Computed values

1. hexagonal W3Ru5 in P-6m2: DFT-PBEsol lowest zone-centre optic mode frequency (negative when imaginary) 52.33 cm-1, phonon-limited basal-plane resistivity at 300 K 17.43 μΩ·cm, c-axis ρe-ph at 300 K 33.35 μΩ·cm, electron-phonon coupling constant λ 0.708, 300 K electron mean free path 3.972 nm
2. orthorhombic CoSbS in Pca21: r2SCAN+rVV10 mean atomic volume 16 Å3/atom; vs expt.: CoSbS (Pmn21): volume = 17.15 Å³/atom (diffraction)
3. rhombohedral ordered CdSe0.6Te0.4 in R3m, +0.75% uniaxial strain along [0001]: DFT-PBEsol strain energy Es 0.297 meV atom⁻¹, stress along the uniaxial loading direction (positive for tension) 0.418 GPa
4. monoclinic CaGa2SiPN3 in Cm: SevenNet-0 (machine-learned potential) Debye temperature from elastic constants 360.5 K
5. hexagonal YTiNi4Ga2 in P-6m2, on the lattice of YScNi4Ga2: HISS+SOC average DOS within approximately ±0.2 eV of the Fermi level 0.589 states/eV per atom
6. tetragonal ordered Cd0.6Zn0.4Te in I-4m2: DFT-PBEsol (remark: doubtful) ε∞ (isotropic average) 9.108, directionally averaged long-wavelength refractive index 3.018
7. cubic TiAuGa in F-43m: DFT-PBEsol (remark: doubtful) εs 28
8. Sr3PbO4 in Amm2, +1.5% biaxial strain in the (100) plane: DFT-r2SCAN largest Pb–ligand distance in the first coordination shell 3.009 Å, strain along the (100) plane normal -0.844 %